Simulation summary

orthorhombic Sn2CdPb3S6 in Cmmm by MS2 → theoretical band gap 0.0 eV
orthorhombic W2NbSi6 in C222 by GGA-PBE → theoretical band gap 0.0 eV
trigonal Al2NP in P3m1, on the lattice of Ga2NP by B3LYP → theoretical band gap 0.9 eV
NaMgVO4 in Cmcm by GGA-PBEsol → theoretical band gap 3.6 eV
SnI2, 2D form, on the lattice of GeI2 by PBE0@PBE → theoretical band gap 3.6 eV
MnFe2Ru2Ni7 in Pmmm by GGA-PBE → theoretical band gap 0.0 eV
monoclinic Al3Cu2Ag in P2/m by DFT-LDA → theoretical band gap 0.0 eV
Hg5ZnS5Se in P2 by DFT-LDA → theoretical band gap 0.0 eV
rhombohedral ordered ScGa0.5Al0.5S3 in R3 by GW (G₀W₀@PBE) → theoretical band gap 2.7 eV
rhombohedral AgNO3 in R3m by r²SCAN0 → theoretical band gap 4.4 eV
trigonal Mg6SeTe5 in P-3m1 by GGA-PBEsol → theoretical band gap 0.4 eV
Hf3Ti2NbN6 in Amm2, +1.12% shear strain between [001] and [010] by DFT-LDA → theoretical band gap 0.0 eV
tetragonal B2NAs in P-4m2, -1% uniaxial strain along [001] by GGA-PBEsol → theoretical band gap 0.0 eV
tetragonal GaYN2 in P-4m2, +1.5% uniaxial strain along [001] by HSE06@PBE → theoretical band gap 1.5 eV
cubic HfPbSr2O6 in Fm-3m by WC → theoretical band gap 2.6 eV
wurtzite GaN in P6_3mc by GW (G₀W₀@PBE) → theoretical band gap 3.1 eV; vs experiment: band gap 3.4 eV (wurtzite, optical)
Y2Re4GaGeC2 in Amm2 by SCAN → theoretical band gap 0.0 eV
tetragonal ordered Hf0.75Zr0.25O2 in P-4m2, +1.2% biaxial strain in the (001) plane by GW (G₀W₀@PBE) → theoretical band gap 5.7 eV
trigonal ordered In0.5Ga0.5S0.25Se0.75 in P3m1 by vdW-DF → theoretical band gap 0.7 eV
hexagonal BiBr3 in P6_322, -1.5% biaxial strain in the (0001) plane by HSE06@PBE → theoretical band gap 2.5 eV
rhombohedral ordered Mg0.4Cd0.2Zn0.4O in R3m, +1% uniaxial strain along [11-20] by DFT-LDA → theoretical band gap 0.6 eV
CdHgI4 in P-4m2, -2.25% biaxial strain in the (001) plane by HSE06@PBE → theoretical band gap 2.4 eV
trigonal HfSi5C5Sn in P3m1, at 10 GPa by GGA-PBEsol → theoretical band gap 0.0 eV
monoclinic CuCo4Ru in C2/m, +2.4% uniaxial strain along [100], other dimensions held by GGA-PBE → theoretical band gap 0.0 eV
beta-Si3N4 in P6_3/m, started as P63 by HSE06 hybrid DFT → theoretical band gap 5.7 eV; vs experiment: Si3N4 (amorphous): band gap 5.0 eV (298 K)
tetragonal MoTaN in P4/nmm, -2.25% biaxial strain in the (110) plane, other dimensions held by DFT-LDA → theoretical band gap 0.0 eV
tetragonal Li2NaF3 in I4/mmm, -1% uniaxial strain along [001] by HSE06@PBE → theoretical band gap 9.5 eV
orthorhombic NbV2TiSi8 in Pmm2, -1% biaxial strain in the (001) plane by r2SCAN meta-GGA → theoretical band gap 0.0 eV
lonsdaleite (C) by rev-vdW-DF2 → theoretical band gap 3.3 eV; vs experiment: C (phase not stated): band gap 5.3 eV
InSbSeTe2, sheet by PBE+D3(BJ) → theoretical band gap 0.6 eV
cubic K2TeCl6, at 1 GPa by GGA-PBE → theoretical band gap 2.4 eV
monoclinic InVO4 in C2/m by PBE0 → theoretical band gap 5.2 eV